Computed values

We ran DFT (PBEsol) on cubic Pd₃RuSi₈ (Pm3̄m, cubic) and found that its ΔHf is -0.35 eV per atom.
When orthorhombic InSBr (Pmn2₁, orthorhombic) is calculated with DFT-LDA, the mean atomic volume is 27.1 Å³/atom.
When rhombohedral Mo₂Si₃C₅ (R3m, rhombohedral) (+1% biaxial strain parallel to (0001)) is calculated with PET-OMat-S (machine-learned potential), the softest optical mode frequency at q = 0 (negative if unstable) is 49.81 cm^-1.
We ran DFT-LDA on rhombohedral BiGaF₆ (R3̄, rhombohedral) (+1% biaxial strain parallel to (112̄0)) and found that its mean atomic volume is 13.5 Å³/atom.
We ran rVV10 on Na2N2C2SO (Pm) (remark: doubtful) and found that its hole effective mass mh* harmonically averaged over directions is 2.257 mₑ.
When monoclinic Ca₂TeBr₂ (C2/m, monoclinic) is calculated with rVV10, the mean atomic volume is 32.6 Å³/atom.
When tetragonal Li₂InAlSe₄ (I4̄, tetragonal) is calculated with TASK, the hole effective mass mh* harmonically averaged over directions is 0.772 mₑ.
When Sr4SeTe3 (Cmmm) is calculated with WC, the ΔHf is -1.81 eV per atom.
When monoclinic V₁₀CoNi (C2/m, monoclinic) is calculated with DFT (PBEsol), the D(E) averaged from about 0.4 eV below to about 0.4 eV above EF is 1.179 states/eV per atom, the GH is 62.85 GPa, the Hill Young's modulus EH is 171.6 GPa, the maximum phonon frequency at Γ (simulation cell) is 311.9 cm^-1, the Poisson's ratio νH in the Hill approximation is 0.365 and the speed of sound (longitudinal, polycrystalline) is 6.493 km s⁻¹.
We ran PET-OMat-S (machine-learned potential) on trigonal MgZn₅Se₄Te₂ (P3m1, trigonal) and found that its softest optical mode frequency at q = 0 (negative if unstable) is 23.68 cm^-1.
When triclinic Fe₄AsP₃Te₄ (P1, triclinic) is calculated with DFT (PBEsol), the electron effective mass is 1.03 mₑ.
When orthorhombic Hf₂ZrGa₃Al₆ (Fmmm, orthorhombic) is calculated with PET-OMat-S (machine-learned potential), the mean atomic volume is 17.5 Å³/atom.
We ran rev-vdW-DF2 on LaPdSi (I41md) and found that its calculated electronic band gap is 0.00 eV.
When tetragonal W₈Hg (I4/mmm, tetragonal) is calculated with mTASK, the D(E) averaged from about 0.2 eV below to about 0.2 eV above EF is 0.624 states/eV per atom.
When Ge2SSe3 (P-3m1) is calculated with rVV10, the D(E) averaged from about 0.4 eV below to about 0.4 eV above EF is 0.428 states/eV per atom, the GH is 15.46 GPa, the Hill Young's modulus EH is 40.68 GPa, the C11 is 100.4 GPa, the C12 is 39.33 GPa and the C13 is 24.60 GPa.
When tetragonal Rh₃Pt₃Au₂Zn₄ (I4/mmm, tetragonal) (uniaxially strained by -1.6% along [001]) is calculated with r2SCAN+SOC, the calculated electronic band gap is 0.00 eV.
When tetragonal ordered In₀.₅Ga₀.₅N (P4̄m2, tetragonal) is calculated with r2SCAN meta-GGA, the unit-cell parameter a is 3.345 Å, the unit cell dimension c is 4.798 Å, the calculated density is 6.575 g cm⁻³, the mean NN distance is 2.020 Å, the shortest N–neighbor distance in the first coordination shell is 1.978 Å and the maximum first-shell N–neighbour separation r_max is 2.145 Å.
When rhombohedral Pt₃Cu₂ (R3̄m, rhombohedral) is calculated with r2SCAN meta-GGA, the mean atomic volume is 14.0 Å³/atom.
When CoRhAg2Te8 (C2/m) is calculated with SevenNet-0 (machine-learned potential), the maximum phonon frequency at Γ (simulation cell) is 187.3 cm^-1 and the mixing enthalpy with respect to P2/m RhAgTe₄ and P2/m CoAgTe₄ is -1.709 meV atom⁻¹.
When Al3W2V (P4/mmm) (on the lattice of Ta3W2V) is calculated with HSE06 hybrid DFT, the D(E) averaged from about 0.2 eV below to about 0.2 eV above EF is 0.417 states/eV per atom, the DOS spin polarization near EF is -0.14 % and the largest local spin magnetic moment μ_spin is 3.057 μ_B.
When tetragonal VMo₂ (I4/mmm, tetragonal) is calculated with BEEF-vdW, the mean atomic volume is 15.0 Å³/atom.
When orthorhombic Ta₃W₂Ti (Cmm2, orthorhombic) is calculated with MACE-MPA-0 (machine-learned potential), the mean atomic volume is 17.3 Å³/atom.
We ran r2SCAN meta-GGA on Hg4OTe3 (P3m1) and found that its calculated density is 8.102 g cm⁻³, its mean NN distance is 2.621 Å, its unit-cell parameter a is 4.452 Å, its unit cell dimension c is 14.34 Å and its mean O-site bond distance (CN = 4) is 2.493 Å.
When rhombohedral SrLaAsS (R3m, rhombohedral) ([112̄0]–[0001] shear strain: +5.4%) is calculated with HLE17, the calculated minimum direct energy gap is 1.197 eV.
When trigonal Ca₂H₃Cl (P3̄m1, trigonal) is calculated with r2SCAN+D3(BJ), the mean atomic volume is 13.7 Å³/atom.
When rhombohedral Pt₃SO₅ (R3, rhombohedral) is calculated with DFT-LDA, the hole effective mass mh* harmonically averaged over directions is 1.841 mₑ.
We ran r2SCAN meta-GGA on monoclinic ordered Sn₀.₂₅Si₀.₁₂₅Ge₀.₆₂₅ (Cm, monoclinic) and found that its mean atomic volume is 25.2 Å³/atom.
We ran r2SCAN meta-GGA on orthorhombic SrCa₂O₃ (Immm, orthorhombic) and found that its softest optical mode frequency at q = 0 (negative if unstable) is -190.9 cm^-1, its mean electronic dielectric constant ε∞ is 3.525 and its mean long-wavelength refractive index is 1.878.
When hexagonal Al₅C₃N (P6₃mc, hexagonal) (+1.5% biaxial strain parallel to (101̄0)) is calculated with HSE06 hybrid DFT, the calculated minimum direct energy gap is 2.448 eV.
We ran r2SCAN meta-GGA on monoclinic Ba₂Ag₅BiSe₅S (Cm, monoclinic) and found that its mean atomic volume is 25.9 Å³/atom.
When orthorhombic SiC (I2₁2₁2₁, orthorhombic) is calculated with DFT (PBEsol), the mean atomic volume is 10.9 Å³/atom. Experimentally, SiC (R3m) has a volume of 10.35 Å³/atom (diffraction).
When orthorhombic In₄AlPAs₄ (Imm2, orthorhombic) (+3% [100] uniaxial strain, lateral dimensions fixed) is calculated with HSE06 hybrid DFT, the calculated minimum direct energy gap is 0.697 eV, the energy relative to the unstrained structure is 8.265 meV atom⁻¹ and the uniaxial tensile stress (negative in compression) is 3.226 GPa.